DFT results

- Mo2C [Pbcn]: r²SCANh mean atomic volume 12 Å³ per atom
- melilite-type Sr2CdGe2OS6: LAK mean atomic volume 25 Å³ per atom
- half-Heusler ErPdBi: OFR2 shear modulus (isotropic average) 43.4 GPa, isotropic modulus of elasticity E 113 GPa, effective isotropic Poisson ratio 0.300, stiffness matrix element C11 147 GPa, stiffness matrix element C12 67.0 GPa, stiffness matrix element C13 67.0 GPa [measured: Young's modulus = 110 GPa (half-Heusler, polycrystal, PEM)]
- chalcopyrite MgSiP2 [I-42d]: revPBE formation energy per atom -0.4 eV per atom
- Tl2SnS3 [C2/m]: HSE06+D3 formation energy per atom -0.5 eV per atom
- CaMg2 [P6_3/mmc]: r²SCANh mean atomic volume 28 Å³ per atom [measured: volume = 28.74 Å³/atom (293 K, diffraction)]
- strontium nitrate [Pa-3]: rVV10 bulk modulus K 38 GPa [measured: bulk modulus = 33.7 GPa (at 293 K)]
- defect chalcopyrite HgIn2Te4: PBE+D3 calculated band gap Eg 0.5 eV [measured: band gap = 0.86 eV (defect chalcopyrite (uncertain), 298 K)]
- BGO [I-43d]: DFT (r2SCAN) shear modulus (isotropic average) 45.3 GPa, isotropic modulus of elasticity E 108 GPa, effective isotropic Poisson ratio 0.188, stiffness matrix element C11 120 GPa, stiffness matrix element C12 25.9 GPa, stiffness matrix element C13 25.9 GPa [measured: C11 = 115.8 GPa (single crystal, 298 K), C12 = 27 GPa (single crystal, 298 K)]
- Co2MnGe [Fm-3m]: DFT (PBE) mean atomic volume 12 Å³ per atom
- alpha-Sn [Fd-3m]: r²SCAN0 calculated minimum direct band gap 0.52 eV [measured: band gap = 0.0 eV (α, 0 K)]
- BaSi2O5 [Pnma]: BLYP (remark: of the electrons alone, at long wavelengths) optical refractive index 1.63, optical birefringence 0.0273 [measured: refractive index = 1.617 (sanbornite (β, orthorhombic), at 589 nm, single value for biaxial crystal)]
- BaB6 [Pm-3m]: r²SCAN+rVV10 cohesive energy per atom 6.23 eV per atom
- CuMnO2 [C2/m]: vdW-DF-cx formation energy per atom -1.3 eV per atom
- infinite-layer LaNiO2: B3LYP shear modulus (isotropic average) 60.2 GPa, isotropic modulus of elasticity E 159 GPa, effective isotropic Poisson ratio 0.318, stiffness matrix element C11 288 GPa, stiffness matrix element C12 140 GPa, stiffness matrix element C13 51.4 GPa
- KFeO2 [Pbca]: r²SCANh formation energy per atom -1.9 eV per atom [measured: formation enthalpy = -691 kJ/mol (298 K, thermochemical tables)]
- C14 YOs2 [P63/mmc]: rVV10 mean atomic volume 19 Å³ per atom
- alpha-MoO3 [Pnma]: PBE+D3 (remark: D3 may have made this false) mean atomic volume 13 Å³ per atom [measured: volume = 12.68 Å³/atom (293 K, diffraction)]
- NaVSi2O6 pyroxene: PBE0 formation energy per atom -2.8 eV per atom
- CaB4O7 [P21/c]: rev-vdW-DF2 mean atomic volume 10 Å³ per atom
- pyrite-type nickel disulfide: revTPSS mean atomic volume 15 Å³ per atom [measured: volume = 15.33 Å³/atom (diffraction)]
- Ba2B6O9(OH)4 [P2_1]: rev-vdW-DF2 length of lattice vector a 6.825 Å, b-axis length 8.734 Å, c lattice constant 8.452 Å, crystallographic angle β 100.76 °
- diaspore (AlO(OH)) [Pnma]: HSEsol calculated minimum direct band gap 7.90 eV
- β-lead(IV) oxide [P4_2/mnm]: revPBE+D3 formation energy per atom -0.8 eV per atom [measured: formation enthalpy = -277 kJ/mol (rutile, 298 K)]
- Rb2In2(Te4O10)(TeO3)2 [P-1], on the r2SCAN structure: PBE0 calculated band gap Eg 5.0 eV
- monoclinic strontium chromate, on the r2SCAN structure: HISS calculated band gap Eg 4.9 eV [measured: band gap = 2.45 eV (monazite-type, optical absorption)]
- BaCuTeF [P4/nmm], on the r2SCAN structure: DD-r²SCANH with spin-orbit coupling calculated band gap Eg 2.1 eV [measured: band gap = 2.3 eV (298 K, bulk sample)]
- ZrSiS [P4/nmm]: SCAN (remark: the same as without the splitting, since it is a metal in SCAN) NAC-corrected ω_max at Γ 346 1/cm
- potassium metasilicate [P2_1/c]: PBE0 (remark: it relaxed far from the starting structure) length of lattice vector a 6.267 Å, b-axis length 13.196 Å, c lattice constant 15.787 Å, crystallographic angle β 108.09 °
- strontium aluminate [P2_1]: BLYP length of lattice vector a 5.245 Å, b-axis length 8.999 Å, c lattice constant 8.621 Å, crystallographic angle β 93.54 ° [measured: a = 8.444, b = 8.822, c = 5.16 Å (298 K, powder diffraction, on the paper's own axes)]
- dicopper tin trisulfide [Cc]: HSEsol length of lattice vector a 6.596 Å, b-axis length 11.431 Å, c lattice constant 6.614 Å, crystallographic angle β 109.53 ° [measured: a = 6.65, b = 11.53, c = 6.66 Å (powder, on the paper's own axes)]
- antifluorite sodium selenide: r²SCANh length of lattice vector a 6.781 Å [measured: a = 6.809 Å (diffraction)]